First-principles data

- tetragonal LiBaTeF [P4/nmm, No. 129]: HSE theoretical smallest direct gap 3.37 eV, mass density 4.88 g/cm^3, decomposition energy (negative if stable) 56 meV atom⁻¹
- rhombohedral AlSeCl7 [R3m, No. 160]: r²SCAN+rVV10 atomic volume 30.0 Å3/atom; vs measured: AlSeCl7 (P1): volume 28.02 Å³/atom (diffraction)
- orthorhombic MnCrSe2Br [Pnma, No. 62]: r²SCAN atomic volume 22.4 Å3/atom
- trigonal Mn3O8 [P-3, No. 147]: r²SCAN+U total magnetic moment per atom 0.45 μB per atom
- triclinic K2Sb2Si5O16 [P1, No. 1]: r²SCAN mass density 4.53 g/cm^3, decomposition energy (negative if stable) 271 meV atom⁻¹, E_coh 5.31 eV/atom
- cubic Li4Co3O8 [P4132, No. 213]: r²SCAN+U maximum local magnetic moment 0.97 Bohr magnetons, saturation magnetization 0.00 T, FM stabilisation energy against the most favourable competing order -11.3 meV per magnetic atom
- cubic RuSeS [P213, No. 198]: r²SCAN G 115 GPa, Young's modulus (Y) 281 GPa
- Co2B2O5 [P-1]: r²SCAN maximum local magnetic moment 2.57 Bohr magnetons, saturation magnetization 0.00 T, FM stabilisation energy against the most favourable competing order -7 meV per magnetic atom
- orthorhombic Ba3Mn4As2P4 [Pmm2, No. 25]: r²SCAN maximum local magnetic moment 3.75 Bohr magnetons, saturation magnetization 0.00 T, FM stabilisation energy against the most favourable competing order -515 meV per magnetic atom
- cubic Sr2GaAsO6 [Fm-3m, No. 225]: r²SCAN atomic volume 11.2 Å3/atom
- trigonal PbMgGe2O6 [P-3, No. 147]: r²SCAN+rVV10 theoretical band gap Eg 3.58 eV
- rhombohedral Mg2Ni3FeO8 [R3m, No. 160]: r²SCAN (remark: the magnetic order is undecided) maximum local magnetic moment 3.56 Bohr magnetons, saturation magnetization 0.17 T, FM stabilisation energy against the most favourable competing order -65 meV per magnetic atom